Computed values

CsNiCl3-type CsCdBr₃ by r2SCAN+rVV10 => volume 33.6 Å³/atom [lab value: CsCdBr3 (P63mc): volume 34.87 Å³/atom (293 K, diffraction)]
Cs₂Zn₃S₄ [Ibam] by the study of doping limits (r2SCAN, against HSE06's band edges) => EC − EF at the n-type doping limit 0.88 eV, p-type doping limit relative to the valence band maximum 0.61 eV, larger of the n-type and p-type doping limits 0.88 eV
La₄PtO₈ [C2/m] by r2SCAN+U+rVV10 => K0 100 GPa
Mg₃CdS₄ [P-43m], Li atom occupying a Mg lattice site by the study of a defect (r2SCAN, against HSE06's band edges, with one trapped carrier's self-interaction removed) => ΔHf of the defect at EF = E_VBM + Eg/2 in its most favorable growth limit 0.36 eV
Mg6AgIn3 [P21/m] by DFT (r2SCAN) => enthalpy of formation -0.11 eV per atom
Li₂CaAu₃(10-13) surface [P6₃/mmc] by DFT (r2SCAN) => E_surf 0.80 J/m²
Au₂Sb₃(10-11) surface [R-3m] by r2SCAN+rVV10 => WF 4.90 eV
CaFeO₃ [Pnma] by DFT (r2SCAN) => crystal elongation from the Wulff construction 1.04, degree of flatness of the equilibrium particle shape 1.01, surface energy weighted by Wulff facet area fractions 1.01 J/m², energy of formation for a particle 5 nanometres in size -2.189 eV per atom, Wulff crystal sphericity 0.92
Ho₃TlN(210) surface [Pm-3m] by DFT (r2SCAN) => WF 3.38 eV
AgIn8As7S32 [P1] by r2SCAN+rVV10 (remark: the magnetic order is undecided) => total magnetic moment per atom 0.04 Bohr magnetons per atom
Sr₁₆Ni₁₅IrO₄₈ [P-1] by r2SCAN+U => D_calc 5.57 g/cm³, ΔE vs. competing phases 33 meV atom⁻¹
Nb₃Te₄S₂ [C2/m] by r2SCAN+D4 => rigidity modulus 23 GPa, Young's modulus 56 GPa